ZnIn2SnAs4 (space group I-42m), (102) surface; DFT (r2SCAN); valence band maximum below the vacuum level: 5.06 eV
Na2Ta4O11 (space group R-3c); r2SCANh; ε_∞: 4.50; lowest optical phonon frequency at Γ: 59 cm^-1; frequency of the highest optical mode at the Γ point (LO–TO splitting included): 911 cm^-1
triclinic Co₂P₃O₁₀ (space group No. 2); r2SCAN+U; magnetic moment: 0.00 μB per atom
monoclinic SnBeAsP (space group No. 9); DFT (r2SCAN); highest principal lattice thermal conductivity (LTC) at 300 K from an r2SCAN phonon BTE calculation: 29.30 W/m·K
monoclinic Ni₈Co₄Fe (space group No. 12); r2SCAN+DMFT at 600 K with a fixed double counting; resistivity change with the assumed scattering rate scaled by 0.1: 17 %; paramagnetic-state power factor at 600 K from dynamical mean-field theory: 2.6 μW/(cm K²); paramagnetic-state electron thermal conductivity at 600 K from dynamical mean-field theory: 28.9 W/m·K
A15 Nb3Sn (space group Pm-3n); r2SCAN, with independent particles; k_film(193 nm): 2.40; n_film(193 nm): 1.82
rhombohedral SnIn₂ZnO₆ (space group No. 146); DFT (r2SCAN); cell volume per atom: 12.0 A^3/atom
monoclinic Ti₆N₅(1 3 1) slab (space group No. 12); DFT (PBEsol); E_vac − E_F: 3.01 eV
β-Ga₂O₃; r2SCAN, Reuss's bound at 300 K; B_R (300 K, r2SCAN): 176.0 GPa [expt.: bulk modulus 202 GPa (β)]
hexagonal SnPdLu (space group No. 189); DFT (r2SCAN); cell volume per atom: 20.8 A^3/atom
orthorhombic Ag₂Mg₅ (space group No. 72); DFT (r2SCAN); modulus of elasticity in shear: 15 GPa; Young's modulus: 42 GPa
TiS (space group P63/mmc); DFT-LDA; cell volume per atom: 13.9 A^3/atom [expt.: volume 15.18 Å³/atom (diffraction)]